crystal  space group  case  functional  bulk modulus B$_{0}$ [GPa]  lab value
half-Heusler TaFeSb  F$\bar{4}$3m  -  PBE  176  -
TlNbC$_{2}$  P6$_{3}$mc  -  PBE  102  -
Cd$_{4}$S$_{3}$Te  P3m1  -  PBEsol  54  -
RuP$_{2}$  Pnnm  on the lattice of RuAs2  r2SCAN+rVV10  94  -
CSn$_{9}$  I$\bar{4}$  -  SevenNet-l3i5 (machine-learned potential)  45  -
wurtzite InP  P6$_{3}$mc  -  PBE+D4  65  InP (F-43m): bulk modulus = 72.5 GPa
Sn$_{5}$Ge$_{6}$Si$_{3}$  R3m  -  GFN1-xTB (tight binding)  63  -
WTaIr$_{2}$Co$_{4}$  Amm2  -  PET-OMat-S (machine-learned potential)  268  -
zinc-blende GaN  F-43m  -  MACE-MPA-0 (machine-learned potential)  153  GaN (P63mc): bulk modulus = 210 GPa (isotropic average of measured elastic constants)
ReMoO$_{6}$  P2/m  -  PET-OMat-S (machine-learned potential)  150  -
WN$_{2}$  P6$_{3}$/mmc  -  r2SCAN  387  -
α-Ti  -  -  EAM (force field)  111  bulk modulus = 106.4 GPa (300 K)